DFT results

| compound | symmetry | case | measured | theory | remark | result |
|---|---|---|---|---|---|---|
| Pt(111) (Fm-3m) on Er(10-11) (P63/mmc), lattice match 4 | - | - | - | r2SCAN+rVV10 | - | work of separation 5.33 J/m²; shortest distance across 2.66 Å; contact potential 2.55 eV |
| film of LaRh(001) (Cmcm) on CaPtO3(010) (Cmcm) | - | - | - | r2SCAN+rVV10 with HSE06 band edges | this method failed a lab check: a barrier's change between two metals on one substrate | electron barrier 0.599 eV; hole barrier 2.51 eV |
| Fm-3m Al(110) on R-3m CuCrO2(11-20), fit 3 | - | - | - | r2SCAN+rVV10 | this method failed a lab check: work of separation | work of separation 1.85 J/m² |
| PbS(100) (Fm-3m)/Ca4P2O(001) (I4/mmm) | - | - | - | r2SCAN+rVV10 with HSE06 band edges | - | valence offset (film less substrate) 0.768 eV; conduction offset (film less substrate) -0.824 eV |
| Imm2 Cu2GeTe3(101) on Fm-3m HfO2(111) | - | - | - | r2SCAN+rVV10 | - | shortest distance across 2.06 Å; interface dipole 0.161 eV |
| La2GeI2(0001) (R-3m) on ZnS(0001)A (P63mc) [4H polytype] | - | - | - | r2SCAN+rVV10 | - | work of separation 0.307 J/m²; shortest distance across 2.62 Å; interface dipole 0.312 eV |
| Zr3GeO8(001) (I-42m) on GeSb2Te4(0001) (R-3m) | - | - | - | r2SCAN+rVV10 | - | work of separation 0.339 J/m²; shortest distance across 3.22 Å |
| film of BaMoO3(100) (Pm-3m) on AlSb(100) (F-43m) | - | - | - | r2SCAN+rVV10 with HSE06 band edges | this method failed a lab check: a barrier's change between two metals on one substrate | electron barrier 1.06 eV; hole barrier 0.495 eV |
| I-43m Li3NbO4(100) on Fd-3m ZnAl2O4(100) | - | - | - | r2SCAN+rVV10 | - | shortest distance across 1.84 Å; interface dipole -1.41 eV |
| MnGe2 | I4/mcm | - | - | r²SCAN | - | formation energy 0.07 eV per atom |
| MoP(10-10) (P-6m2) on ZnGa2S4(100) (I-4) | - | - | - | r2SCAN+rVV10 | this method failed a lab check: work of separation | work of separation 0.395 J/m² |
| film of Ir3Si(101) (I4/mcm) on Fe2O3(10-11) (R-3c) | - | - | - | r2SCAN+rVV10 with HSE06 band edges | this method failed a lab check: a barrier's change between two metals on one substrate | electron barrier 1.23 eV; hole barrier 2.21 eV |
| R-3m TlSbTe2(10-14) on Pmc21 AlInN2(100) [wurtzite (11-20)] | - | - | - | r2SCAN+rVV10 | - | work of separation 0.946 J/m²; shortest distance across 2.11 Å; interface dipole 0.321 eV |
| Bi(0001)/ML arsenene contact | - | - | - | r2SCAN+rVV10 | - | unrelaxed work of separation 0.314 J/m²; spacing 3.02 Å; work function of the contact 4.01 eV; change of vacuum level on adding the sheet 0.112 eV |
| monolayer SnS stacked on monolayer WSe2 | - | - | - | r2SCAN+rVV10 with HSE06 band edges | this method failed a lab check: barrier for holes | hole barrier from the lower sheet into the upper -0.152 eV |
| Fe10AlB3 | Fm-3m | - | - | r²SCAN | - | shear modulus 83 GPa; Young's modulus 216 GPa |
| Zr3Co | Cmcm | - | volume = 19.83 Å³/atom (diffraction) | r²SCAN | - | volume 19.9 Å³ per atom |
| HfCdZn4 | F-43m | spin-unpolarized | - | r²SCAN | - | bulk modulus 101 GPa |
| HfO2(001) (P42/nmc) on LaOF(001) (P4/nmm) | - | - | - | r2SCAN+rVV10 | - | work of separation 1.78 J/m²; shortest distance across 2.12 Å; interface dipole 0.437 eV |
| Au(111) (Fm-3m) on GaPO4(10-12) (P3121), lattice match 2 | - | - | - | r2SCAN+rVV10 | - | shortest distance across 2.26 Å; interface dipole -0.557 eV |
| SrMnO3(100) (Pm-3m)/ZnO(11-20) (P63mc) | - | - | - | r2SCAN+rVV10 with HSE06 band edges | - | valence offset (film less substrate) -0.189 eV; conduction offset (film less substrate) -0.760 eV |
| film of LaMg(100) (Pm-3m) on LaOS(201) (Cmce) | - | - | - | r2SCAN+rVV10 with HSE06 band edges | this method failed a lab check: a barrier's change between two metals on one substrate | electron barrier 0.437 eV; hole barrier 2.08 eV |
| Nb3Pt(111) (Pm-3n) on V2O5(001) (P21/m) | - | - | - | r2SCAN+rVV10 | - | shortest distance across 1.94 Å; interface dipole -3.27 eV |
| AlP(110) (F-43m)/TlBr(110) (Pm-3m), lattice match 2 | - | - | - | r2SCAN+rVV10 with HSE06 band edges | - | valence offset (film less substrate) 0.561 eV; conduction offset (film less substrate) 0.976 eV |